Simulation summary

Experiment gives unstrained Cs2PtI6 (Fm-3m) an optical gap of 1.3 eV (powder, UV-vis-NIR with integrating sphere). r2SCAN+rVV10 predicts that Cs2PtI6 (space group Fm-3m) (+2.4% biaxial strain in the (111) plane, other dimensions held) has a calculated band-gap energy of 0.67 eV.

r2SCAN+D3(BJ) predicts that ordered W0.5Mo0.5S2 (space group Cm, no. 8) (-3.6% biaxial strain in the (100) plane) has a d_max from Mo to its first coordination shell of 2.383 Å and an out-of-plane strain ε⊥ for the (100) orientation of 1.941 %.

In experiments on HfO2 (P21/c), the volume is 11.53 Å³/atom (diffraction). PET-OMat-S (machine-learned potential) gives t-hafnium oxide a volume of 11.2 Å³ per atom.

GGA-PBEsol gives W2BSi (space group P-6m2) an electronic density of states near the Fermi level (within about 0.2 eV) of 0.584 states/eV per atom, an avg. Fermi velocity vF of 3.848 10⁵ m/s, a shear modulus (VRH average) of 88.19 GPa, a Hill Young's modulus EH of 238.5 GPa, a single-crystal elastic constant C11 of 314.7 GPa and a single-crystal elastic constant C12 of 257.0 GPa.

GGA-PBEsol gives a sheet of PtSSe (-3% biaxial strain in its plane) an E(ε) − E(0) of 22.77 meV atom⁻¹ and a mean in-plane stress (σxx + σyy)/2 (negative in compression) of -3.308 N/m.

AM05 predicts that Ba2YTaF12 (space group C222) (-1% uniaxial strain along [010]) (remark: doubtful) has a hole conductivity effective mass (directional harmonic mean) of 6.138 m_e.

r²SCAN predicts that ordered In0.625Ga0.375P0.375Sb0.625 (space group Pm, no. 6) (+1.2% biaxial strain in the (100) plane) has a cell length a of 7.472 Å, a unit-cell parameter b of 4.397 Å, a c-axis lattice parameter of 14.62 Å, a density of 5.223 g/cm³, an average nearest-neighbor distance ⟨dNN⟩ of 2.587 Å and a minimum first-shell coordination distance d_min of In of 2.592 Å.

As measured, unstrained AlPO4 (phase not stated) has an optical gap of 8.1 eV. HSE06@PBE gives aluminum phosphate (space group P2_1, no. 4) (-1.5% biaxial strain in the (010) plane) a calculated band-gap energy of 7.29 eV.

LDA gives KCsHCl (space group P4mm, no. 99) (+2.4% uniaxial strain along [001]) a CBM effective mass of 0.83 m_e.

GGA-PBEsol gives HgCd5S6 (space group P3m1, no. 156) a volume of 24.8 Å³ per atom.

PBE+U predicts that GaMnMg2O5 (space group Ima2, no. 46) has a highest spin moment of any atom of 3.850 μ_B.

r²SCAN gives PbTiBa2O6 (space group Amm2, no. 38) (+1.5% biaxial strain in the (001) plane) a calculated band-gap energy of 0.73 eV.